Calculated properties

[r2SCAN+rVV10] SnFBr (C2/m), at 4 GPa: lowest zone-center optical phonon frequency (negative if imaginary) = -50.66 cm-1
[mTASK] Sc2InAlN4 (Pm), uniaxial strain ε = +1% along [010]: calculated minimum direct band gap = 3.253 eV
[r2SCAN meta-GGA] Ca2CuO2I (R-3m): atomic volume = 20.8 Å³/atom
[r2SCAN meta-GGA] MgIr2Sn2 (P-3m1): lowest zone-center optical phonon frequency (negative if imaginary) = 77.23 cm-1
[GGA-PBEsol] CaZn2P2 (P-3m1): atomic volume = 18.4 Å³/atom [observed: volume = 19.31 Å³/atom (diffraction)]
[PET-MAD-S 1.6 (machine-learned potential)] BaInO6I (P312): bulk modulus B = 85 GPa
[GGA-PBEsol] BaCaAuSb (F-43m) (remark: doubtful): static relative permittivity = 44.1
[GGA-PBEsol] BaCaSn2O6 (Imm2): electron effective mass = 0.34 m0
[GGA-PBEsol] RbKTe (P4/nmm): atomic volume = 42.8 Å³/atom
[rev-vdW-DF2] B5N2P2As (Cm) (remark: doubtful: the gap is so narrow that the bands may be inverted): electron effective mass = 0.35 m0
[WC] ZnBiS2Cl (C2/m): calculated band gap Eg = 1.89 eV
[GGA-PBEsol] BeZn5SSe5 (Pm) (remark: without LO-TO splitting): highest-frequency Γ mode without LO–TO splitting = 479 cm-1
[GGA-PBEsol] BaAuInGa2 (Imm2): density of states N(E) averaged over approximately EF ± 0.2 eV = 0.403 states/eV per atom, Voigt–Reuss–Hill shear modulus = 27.57 GPa, VRH-averaged elastic modulus E = 71.76 GPa, unscreened plasma energy averaged over polarisation directions = 5.163 eV, direction-averaged resistivity scaling figure of merit (ρ0λ) = 14.45 10⁻¹⁶ Ω m², polycrystalline Poisson's ratio ν (Hill average) = 0.302
[SOGGA] hexagonal Mg3BN3, at 12 GPa: atomic volume = 11.2 Å³/atom [observed: Mg3BN3 (P63/mmc) at ambient pressure: volume = 12.46 Å³/atom (diffraction)]
[HSE06 hybrid DFT] Ba2SnPbO6 (C2/m) (remark: doubtful: the cell and its end members may not have kept one structure): ΔH_mix relative to BaPbO3 (Imma) and BaSnO3 (Imma) = 8.514 meV per atom
[HLE17] KHBr2 (I4/mcm) (remark: doubtful): harmonic average of the effective mass of holes over crystal directions = 1.419 m0